## monoclinic BaSr3V2O8 [Cm, no. 8]
r2SCAN results
magnetization M: 0.00 μ_B/atom

## monoclinic Ag2PdSn [Pm, no. 6], (100)-plane biaxial strain: -1.5%, cell clamped out of plane
PBE results
DOS within ~0.2 eV of EF: 0.362 states/eV per atom
strain energy Es: 6.363 meV atom⁻¹
mean biaxial stress (tension positive): -3.742 GPa

## rhombohedral Ga5P3As2 [R3m, no. 160], -4.5% [1-100] uniaxial strain
PBE results
volume per atom: 21.4 Å^3/atom

## ZnTe5 [Pmna]
PET-OMAD-S (machine-learned potential) results
ΔHf: 0.10 eV per atom

## orthorhombic Sn2GeSi [Pmm2, no. 25], biaxially strained by +1.5% in the (001) plane
PBEsol results
cell parameter a: 4.293 angstrom
b: 4.350 angstrom
unit-cell edge length c: 6.002 angstrom
ρ: 5.010 g cm⁻³
average nearest-neighbor distance: 2.567 angstrom
shortest Sn–neighbor distance in the first coordination shell: 2.613 angstrom

## orthorhombic Ba3Ti2SnO9 [Pmm2, no. 25]
rigid-ion Morse (force field) results
remark: doubtful; without LO-TO splitting
highest-frequency Γ mode without LO–TO splitting: 706 1/cm

## Ba2HfZrO6 [P4/mmm]
rSCAN results
computed bandgap: 3.87 eV

## hexagonal TaMoS2Te2 [P-6m2, no. 187], +1.6% [0001] uniaxial strain
rev-vdW-DF2 results
cell parameter a: 3.314 angstrom
unit-cell edge length c: 13.77 angstrom
ρ: 7.557 g cm⁻³
average nearest-neighbor distance: 2.630 angstrom
shortest Te–neighbor distance in the first coordination shell: 2.813 angstrom
d_max from Te to its first coordination shell: 2.813 angstrom

## TaAs [I41md]
PBE results
bulk modulus K: 176 GPa

## ZrPtSi [Pnma], +1.5% shear strain between [100] and [001]
PBE results
strain energy Es: 1.180 meV atom⁻¹
shear component of the stress tensor: 1.553 GPa

## tetragonal Y3Si6N11 [P4bm, no. 100], pressurized to 3 GPa
r2SCAN results
computed Eg (direct): 3.539 eV

## corundum V2O3 [R-3c], +4.5% shear strain between [0001] and [1-100]
PBEsol results
remark: doubtful
DOS within ~0.2 eV of EF: 0.341 states/eV per atom
spin polarisation of the electronic states near the Fermi level: 20.58 %

## SiO2 [Fd-3m]
PBEsol results
CBM effective mass: 0.59 m_e
experiment: SiO2 (amorphous): electron mass 0.5 m_e (film, tunnelling effective mass, thermally grown thin oxide, Fowler-Nordheim tunnelling)

## KTiHf2O6 [Fm-3m]
MACE-MPA-0 (machine-learned potential) results
ΔHf: -2.72 eV per atom

## Cr2TeO6 [P42/mnm]
PBE+U results
ΔHf: -2.02 eV per atom

## CdCuZnTe3 [Imm2], +1% uniaxial strain along [010]
PBE results
DOS within ~0.2 eV of EF: 0.509 states/eV per atom

## monoclinic Sn3Ge4Si3 [Cm, no. 8]
r2SCAN results
shortest Sn–neighbor distance in the first coordination shell: 2.566 angstrom
d_max from Sn to its first coordination shell: 2.781 angstrom

## trigonal Co4Cu3Al7 [P3m1, no. 156], +1.6% [11-20] uniaxial strain
PBEsol results
DOS within ~0.4 eV of EF: 0.659 states/eV per atom
spin polarisation of the electronic states near the Fermi level: -31.10 %
maximum site-projected spin moment: 1.079 Bohr magnetons

## orthorhombic SnSi3 [Imm2, no. 44]
RPBE results
computed Eg (direct): 0.228 eV

## tetragonal GeSnSeTe [P4/mmm, no. 123]
PET-MAD-S 1.6 (machine-learned potential) results
volume per atom: 27.3 Å^3/atom

## Cd3Ga2SnO8 [Cm]
r2SCAN+rVV10 results
remark: doubtful
hole eff. mass (directional harmonic avg.): 2.109 m_e

## cubic IrIn6Ge2O8 [Fm-3m, no. 225]
PBE results
computed bandgap: 0.00 eV

## orthorhombic GeSi3O8 [Cmmm, no. 65]
PBEsol results
volume per atom: 8.2 Å^3/atom

## tetragonal KLaSn2O6 [P4/mmm, no. 123], shear strain of +4.5% between the [110] and [001] directions
PBEsol results
computed Eg (direct): 2.063 eV

## half-Heusler ScNiBi [F-43m, no. 216]
r2SCAN results
computed bandgap: 0.24 eV

## rhombohedral LaAlO3
HSE06 results
computed Eg (direct): 5.610 eV
experiment: band gap 5.6 eV (single crystal, optical measurement)

## double perovskite Ba2InTaO6
LAK results
computed bandgap: 4.98 eV

## L10 AuAg, -1.5% [100] uniaxial strain
LDA results
DOS within ~0.2 eV of EF: 0.286 states/eV per atom
avg. Fermi velocity vF: 12.39 10⁵ m/s

## tetragonal LiBiSn2O6 [P4/mmm, no. 123]
PBE results
cell parameter a: 4.053 angstrom
unit-cell edge length c: 8.183 angstrom
ρ: 6.785 g cm⁻³
average nearest-neighbor distance: 2.188 angstrom

## tetragonal W4TiN5 [I4/m, no. 87], pressurized to 3 GPa
r2SCAN results
DOS within ~0.2 eV of EF: 0.460 states/eV per atom

## Ba2CuSe3 [P-6]
PBE results
cell parameter a: 7.562 angstrom
unit-cell edge length c: 4.894 angstrom
ρ: 3.940 g cm⁻³
average nearest-neighbor distance: 2.633 angstrom

## half-Heusler NiFeSb
r2SCAN results
remark: not the ground state
volume per atom: 16.6 Å^3/atom